Simulation summary

RbCdP (P-6m2), at the lattice parameters of CsCdP / HSE06 / calculated minimum direct band gap: 0.668 eV
6H-SiC (P6_3mc) / HSE06 / calculated minimum direct band gap: 4.156 eV; vs experiment: SiC (3C, F-43m): smallest direct gap = 6.0 eV (298 K)
argutite (GeO2), ε_biax = -2.25% in the (110) plane, all other strains zero / HSE06 / calculated minimum direct band gap: 4.466 eV; vs experiment: unstrained GeO2 (rutile, P42/mnm): optical gap = 5.35 eV (direct-allowed transition)
tetragonal PbO, (110)-plane biaxial strain: +1.5% / GLLB-SC / calculated minimum direct band gap: 3.713 eV; vs experiment: unstrained PbO (P4/nmm): smallest direct gap = 2.84 eV (300 K, optical absorption)